Simulation summary

crystal; space group; case; theory; remark; result; experiment
RbScHgBr6; P312; -; LAK; -; "calculated largest energy gap near the Fermi level 2.624 eV; calculated energy gap between occupied and unoccupied states 2.624 eV"; -
Ti2Pt3Zn2; R-3m; (10-11) surface, 11.2 Å film; r2SCAN+SOC; -; D(E) averaged from about 0.2 eV below to about 0.2 eV above EF 0.512 states/eV per atom; -
MoSi2 (molybdenum disilicide); -; (001)-oriented film, ca. 8 Å thick; PBEsol; -; work function Φ 4.48 eV; -
TaP; P21/m; -; LDA; -; calculated bandgap energy 0.00 eV; TaP (I41md): band gap = 0 eV (metallic, no gap)
CuSnSbSe3; P21/m; -; PBEsol; -; calculated lowest direct bandgap 0.505 eV; -
Ga2AlPAs2(010) slab; Imm2; 5.9 Å slab; PBEsol; doubtful: the gap is so narrow that the bands may be crossed or inverted; calculated bandgap energy 0.14 eV; -
SrY2Ni4Ga2(010) slab; C2/m; 4.1 Å slab; r²SCAN; -; work function Φ 2.69 eV; -
Ca3SiO; Imma; C incorporated on the Si sublattice (C_Si), 1 out of 6; HSE06; -; "calculated largest energy gap near the Fermi level 1.109 eV; calculated energy gap between occupied and unoccupied states 1.109 eV"; undoped Ca3SiO (Imma): band gap = 0.87 eV (powder, diffuse reflectance)
Cd6S5Se; C2; neutral S monovacancy (V_S) (site 2 of 3), cell size N_atoms = 36; r²SCAN; -; "mean radial displacement of the defect's first coordination shell (positive outward) -0.283 Å; maximum host-atom displacement 0.590 Å"; -
PdF5; C2/c; neutral F monovacancy (V_F) (site 2 of 3), cell size N_atoms = 36; HSE06+D3(BJ); -; D(E) averaged from about 0.4 eV below to about 0.4 eV above EF 0.431 states/eV per atom; -
Ru3Ir2Ni; P3m1; (11-20) surface, 8.1 Å film; r²SCAN; -; "mean distance to the closest neighbouring atom 2.520 Å; distance between the top and bottom atomic planes of the slab 6.588 Å; min. internuclear distance 2.394 Å"; -
ZnSiO3 (zinc metasilicate); Pnma; (100) surface, 9.8 Å slab; HSE06; -; "mean distance to the closest neighbouring atom 1.785 Å; distance between the top and bottom atomic planes of the slab 9.324 Å; min. internuclear distance 1.662 Å"; -